| formula | space group | case | theory | remark | result | lab value |
|---|---|---|---|---|---|---|
| K2NiF4-type Rb2ZnF4 | I4/mmm | - | PET-MAD corrected by r2SCAN | - | mass-specific melting enthalpy Δhm 246 kJ/kg; magnitude of the volume change on melting 24.3 % | - |
| RbCu2I3 | No. 63 | - | HSEsol | - | calculated minimum direct band gap 3.46 eV; crystal density 4.91 g/cm^3; formation energy ΔEcp relative to the most competing phases 5 meV per atom | - |
| CrNbVO6 | No. 149 | - | PBE | - | cell volume per atom 10.5 Å³ per atom | - |
| RhSbTe | P213 | - | HSE06 | - | calculated energy band gap 0.75 eV | - |
| LiMnGaF7 | No. 2 | - | r2SCAN+U | - | magnetic moment per atom 0.00 μB/atom | - |
| Cu3Au-type Sc3In | - | spin-restricted | PBE | - | crystal density 4.46 g/cm^3; cohesive energy 3.95 eV per atom; DOS at EF 2.24 per eV per atom | Sc3In (hexagonal, P63/mmc): density 4.38 g/cm³ |
| Na4Mg(SCN)6 | No. 163 | - | HSE06 | - | calculated minimum direct band gap 5.46 eV | - |
| LaCO | No. 12 | - | HSE06 | - | calculated energy band gap 4.38 eV | - |
| RaBaReO4 | P4/nmm | - | r2SCAN | - | magnetic moment per atom 0.00 μB/atom | - |
| Al5C3N | No. 186 | - | PBE | - | cell volume per atom 11.5 Å³ per atom | volume 11.22 Å³/atom (diffraction) |
| CrO2 | I-42d | - | r2SCAN | - | magnetic moment per atom 0.67 μB/atom | CrO2 (P42/mnm): saturation moment per atom 0.677 μB (0 K) |
| Hf6Rh3Au4Sn7 | No. 5 | - | r2SCAN | - | crystal density 11.05 g/cm^3; cohesive energy 5.15 eV per atom; DOS at EF 0.65 per eV per atom | - |
| CaCO3 | No. 63 | - | r2SCAN | - | magnetic moment per atom 0.00 μB/atom | - |
| Pr2ScNbAs2 | No. 115 | - | r2SCAN | 4f moments left out; the magnetic order is undecided | maximum on-site magnetic moment 0.20 μ_B; magnetisation μ0M 0.10 T; absolute spin polarisation at the Fermi level 11 %; energy change from FM to the most stable non-FM ordering 2 meV per magnetic atom | - |
| Cu2NiAlO4 | No. 10 | - | r2SCAN+U | - | magnetic moment per atom 0.12 μB/atom | - |
| BaHfSe3 | No. 63 | - | r2SCAN+rVV10 | - | calculated energy band gap 0.57 eV | - |
| BaSi2 | No. 141 | spin-restricted | r2SCAN | - | formation energy per atom -0.39 eV per atom | BaSi2 (Pnma): formation enthalpy -36.6 kcal/mol (298 K) |
| CrRuCl6 | No. 162 | - | r2SCAN+U | - | cell volume per atom 25.6 Å³ per atom | - |
| CaNi2P2 | No. 139 | - | the RPA on formation and cohesion (on PBEsol's orbitals) | - | formation energy in the random phase approximation -0.82 eV per atom | - |
| Ni2TeSe3 | No. 4 | spin-restricted | r2SCAN | - | crystal density 7.27 g/cm^3; cohesive energy 3.41 eV per atom; DOS at EF 0.599 per eV per atom | - |
| KLaTi2S6 | C2/m | - | r2SCAN | - | modulus of rigidity 14 GPa; E 35 GPa | - |
| Fe2CuGe2 | No. 51 | - | r2SCAN | - | maximum on-site magnetic moment 2.37 μ_B; magnetisation μ0M 0.00 T; absolute spin polarisation at the Fermi level 0.0 %; energy change from FM to the most stable non-FM ordering -34 meV per magnetic atom | - |
| SiH3(OH) | No. 9 | - | rev-vdW-DF2 | - | magnetic moment per atom 0.00 μB/atom | - |
| Ta3MoS8 | No. 160 | - | r2SCAN+rVV10 | - | formation energy per atom -1.15 eV per atom | - |